| formula | symmetry | system | functional | remark | result | measured |
|---|---|---|---|---|---|---|
| Ga2Ge2O7 | C2/m | electrons | r2SCAN + spin-orbit coupling | - | thermoelectric power at 900 K and a carrier density of 1e+18 cm⁻³ -476 μV K⁻¹; thermoelectric power at 900 K and a carrier density of 1e+19 cm⁻³ -282 μV K⁻¹; thermoelectric power at 900 K and a carrier density of 1e+20 cm⁻³ -113 μV K⁻¹ | - |
| Ca2ZnBi2 | Cmc21 | - | r2SCAN + spin-orbit coupling | The undoped crystal's own electrons and holes change the coefficient by 10 μV/K or more up to 10¹⁹ per cm³ at 300 K, up to 10²⁰ at 600 K and up to 10²⁰ at 900 K, and the second set's often at heavier doping and lower temperature too. Those values, of which some even have their sign reversed, hang on the overlap, and on giving electrons and holes the same relaxation time. r2SCAN can close a real gap. HSE06 gives these bands no gap | undoped electrical conductivity over relaxation time along the a axis at room temperature 9.1 ×10¹⁸ per Ω m s; undoped electrical conductivity over relaxation time along the a axis at 600 K 12 ×10¹⁸ per Ω m s; undoped electrical conductivity over relaxation time along the a axis at 900 K 15 ×10¹⁸ per Ω m s; σ_bb/τ at zero doping and T = 300 K 3.5 ×10¹⁸ per Ω m s; σ_bb/τ at zero doping and T = 600 K 4.4 ×10¹⁸ per Ω m s; σ_bb/τ at zero doping and T = 900 K 5.7 ×10¹⁸ per Ω m s | - |
| alpha-Na2S2 | P-62m, no. 189 | n-type conduction | HSE06 + spin-orbit coupling | - | thermoelectric power at 600 K and a carrier density of 1e+18 cm⁻³ -616 μV K⁻¹; thermoelectric power at 600 K and a carrier density of 1e+19 cm⁻³ -419 μV K⁻¹; thermoelectric power at 600 K and a carrier density of 1e+20 cm⁻³ -238 μV K⁻¹; thermoelectric power at 600 K and a carrier density of 1e+21 cm⁻³ -114 μV K⁻¹ | - |
| 4H-S2Sn | P63mc, no. 186 | - | r2SCAN+rVV10 | without LO-TO splitting | ω_max(Γ) 362 cm^-1 | S2Sn (P-3m1): highest zone-centre phonon = 339 cm⁻¹ (single crystal, room-temperature far-infrared reflectivity) |